Simulation summary

Task: estimate the HSE06 hybrid DFT result for GeInSe3 [R-3].
Answer: calculated E_g^dir 1.82 eV and calculated E_g^SOC 1.40 eV

Task: estimate the HSE06 hybrid DFT result for CaGd4O7 [P-1].
Answer: calculated E_g^dir 5.33 eV

Q: What does PBE0 give for Sr2HfO4 [P42/ncm]?
A: The calculated E_g^dir is 6.23 eV, the calculated E_g^SOC is 6.16 eV, the ρ is 6.51 g/cm^3 and the decomposition energy (negative if stable) is 8 meV atom⁻¹.

Q: What does HSE06 hybrid DFT give for GeN3P [P2_1]?
A: The calculated E_g^dir is 5.52 eV, the calculated E_g^SOC is 5.47 eV, the ρ is 4.04 g/cm^3 and the decomposition energy (negative if stable) is 29 meV atom⁻¹.

Experimentally, Y1.5In0.5O3 (alloy, Ia-3) has a band gap of 4.7 eV (film, UV-vis transmission).
Q: What does r2SCAN meta-GGA give for Y3InO6 [R-3]?
A: The calculated E_g^dir is 4.42 eV.

Q: What does HSE06 hybrid DFT give for LiV3O8 [P21/m]?
A: The calculated E_g^dir is 3.33 eV.

Q: What does r²SCAN+U give for FeV3(PO4)6 [R3]?
A: The calculated E_g^dir is 1.56 eV.

Q: What does HSE06 hybrid DFT give for AsCd2I [I-42d]?
A: The calculated E_g^dir is 1.52 eV.

Q: What does HSE06 hybrid DFT give for Ca5O6V [C2/m]?
A: The calculated E_g^dir is 3.22 eV.

Task: estimate the HSE06 hybrid DFT result for cesium hexachlorogermanate (Cs2GeCl6) [Fm-3m].
Answer: calculated E_g^dir 3.30 eV

In experiments on Ge3O8Zn2 (P4332), the density is 5.72 g/cm³ (ordered spinel, X-ray density).
Task: estimate the HSE06 hybrid DFT result for Ge3O8Zn2 [P4_332].
Answer: calculated E_g^dir 4.64 eV, calculated E_g^SOC 4.60 eV, ρ 5.68 g/cm^3 and decomposition energy (negative if stable) 7 meV atom⁻¹

As measured, LiNbO3 (R3c) has a smallest direct gap of 4.0 eV (single crystal, 298 K, direct transition) and a density of 4.64 g/cm³ (298 K).
Task: estimate the HSE06+D3 result for ilmenite-type LN [R-3].
Answer: calculated E_g^dir 5.60 eV, ρ 4.61 g/cm^3 and decomposition energy (negative if stable) 38 meV atom⁻¹

In the lab, Ga2S3 (Cc) shows a band gap of 3.2 eV.
Task: estimate the r2SCAN meta-GGA result for hexagonal gallium sesquisulfide.
Answer: calculated E_g^dir 2.29 eV

Q: What does HSE06 hybrid DFT give for Cu2MgSnTe4 [I-4]?
A: The calculated E_g^dir is 0.80 eV.

Q: What does HSE06 hybrid DFT give for AsN9 [P2_1/c]?
A: The calculated E_g^dir is 4.56 eV.

Task: estimate the HSE06 hybrid DFT result for Li2BaTe2 [P-3m1].
Answer: calculated E_g^dir 3.33 eV and calculated E_g^SOC 2.56 eV

Q: What does HSE06 hybrid DFT give for Ag2Ba2Te3 [C2/m]?
A: The calculated E_g^dir is 2.05 eV.

Q: What does HSE06 hybrid DFT give for GeN6Sr7 [Pbcn]?
A: The calculated E_g^dir is 2.17 eV.

Measurements on Bi2ZnB2O7 (phase not stated) find a band gap of 3.03 eV.
Q: What does HSE06 hybrid DFT give for bismuth zinc oxyborate (Bi2ZnB2O7) [Pba2]?
A: The calculated E_g^dir is 3.96 eV and the calculated E_g^SOC is 3.43 eV.

Task: estimate the HSE06 hybrid DFT result for Mg2InPN4 [Pmn21].
Answer: calculated E_g^dir 3.29 eV, calculated E_g^SOC 3.28 eV, ρ 4.39 g/cm^3 and decomposition energy (negative if stable) 26 meV atom⁻¹

Task: estimate the HSE06 hybrid DFT result for Ga2O6Sr3 [I4/mmm].
Answer: calculated E_g^dir 3.59 eV, ρ 5.54 g/cm^3 and decomposition energy (negative if stable) 40 meV atom⁻¹

Task: estimate the HSE06 hybrid DFT result for LaBi2O4I [P4/mmm].
Answer: calculated E_g^dir 2.42 eV, ρ 7.96 g/cm^3 and decomposition energy (negative if stable) -50 meV atom⁻¹

Task: estimate the HSE06 hybrid DFT result for F5InMg [C2/c].
Answer: calculated E_g^dir 6.93 eV

Task: estimate the HSE06 hybrid DFT result for CdInPS [R3m].
Answer: calculated E_g^dir 1.53 eV, calculated E_g^SOC 1.48 eV, ρ 4.70 g/cm^3 and decomposition energy (negative if stable) 14 meV atom⁻¹

Task: estimate the HSE06 hybrid DFT result for BeCaO2 [I-42d].
Answer: calculated E_g^dir 6.74 eV

Task: estimate the PBE0 result for Cd2Ge2K2O7 [P-31m].
Answer: calculated E_g^dir 4.68 eV, calculated E_g^SOC 4.38 eV, ρ 5.08 g/cm^3 and decomposition energy (negative if stable) 11 meV atom⁻¹

Task: estimate the HSE06 hybrid DFT result for CdSTe4Zn4 [I-4].
Answer: calculated E_g^dir 2.17 eV

Task: estimate the HSE06 hybrid DFT result for Ba2ClCuO2 [R-3m].
Answer: calculated E_g^dir 3.95 eV, calculated E_g^SOC 3.93 eV, ρ 4.47 g/cm^3 and decomposition energy (negative if stable) -71 meV atom⁻¹

Task: estimate the HSE06 hybrid DFT result for AgAl2CuS4 [I-42m].
Answer: calculated E_g^dir 2.60 eV, calculated E_g^SOC 2.58 eV, ρ 3.68 g/cm^3 and decomposition energy (negative if stable) 38 meV atom⁻¹

Q: What does r2SCAN meta-GGA give for Ag2Ga2S3Se [C2]?
A: The calculated E_g^dir is 1.37 eV.

Q: What does HSE06 hybrid DFT give for ordered Ge0.5Si0.5S2 [I-4]?
A: The calculated E_g^dir is 3.79 eV.

Q: What does r²SCANh give for AgZn2BO4 [Pmn21] (no spin)?
A: The calculated E_g^dir is 2.83 eV and the ρ is 6.24 g/cm^3.